We ran optB88-vdW on Pb2HfNbO6 (P4/mmm) (+0.75% biaxial strain in the (001) plane) and found that its volume is 14 Å^3/atom.
When Ta2NbCN2 (Pm) (+0.75% uniaxial strain along [010]) is calculated with r2SCAN meta-GGA, the volume is 12 Å^3/atom.
Measurements on AgCl (Fm-3m) find a volume of 21.33 Å³/atom (diffraction). When silver chloride (AgCl) (F-43m) is calculated with GFN1-xTB (tight binding), the volume is 28 Å^3/atom.
We ran PET-MAD-S 1.6 (machine-learned potential) on TaNb2C3 (P-6m2) and found that its volume is 13 Å^3/atom.
We ran PET-OMAD-S (machine-learned potential) on Sr5Bi3 (P6_3/mcm) (+0.75% uniaxial strain along [1-100]) and found that its volume is 37 Å^3/atom.
We ran GGA-PBEsol on InGa3Al2N6 (R3) (+1.5% biaxial strain in the (0001) plane) and found that its volume is 12 Å^3/atom.
We ran DFT-LDA on ThCo2Ge2 (P4/nmm) (spins alternating (110) planes) and found that its volume is 16 Å^3/atom.
When Pb5CdTe6 (C2/m) is calculated with GFN1-xTB (tight binding), the volume is 30 Å^3/atom.
We ran PET-OMat-S+D3(BJ) (machine-learned potential) on CuAsCl4 (C2/m) and found that its volume is 23 Å^3/atom.
When SnGeSi4N8 (Pm) (+3% uniaxial strain along [001]) is calculated with GGA-PBEsol, the volume is 12 Å^3/atom.
When InGa2P2As (P3m1) (at 6 GPa) is calculated with MS2, the volume is 22 Å^3/atom.
When WReO6 (P4/mmm) (at 2.5 GPa) is calculated with vdW-DF-cx, the volume is 13 Å^3/atom.
We ran PET-OMat-S (machine-learned potential) on ordered InP0.5As0.5 (P3m1) and found that its volume is 28 Å^3/atom.
When ordered GeSe0.25Te0.75 (C2/m) is calculated with DFT-LDA, the volume is 24 Å^3/atom.
When W2NbSi6 (Fmmm) is calculated with SevenNet-0 (machine-learned potential), the volume is 14 Å^3/atom.
We ran SevenNet-l3i5 (machine-learned potential) on Na2Ag3Cl5 (C2/m) (-2% biaxial strain in the (100) plane) and found that its volume is 22 Å^3/atom.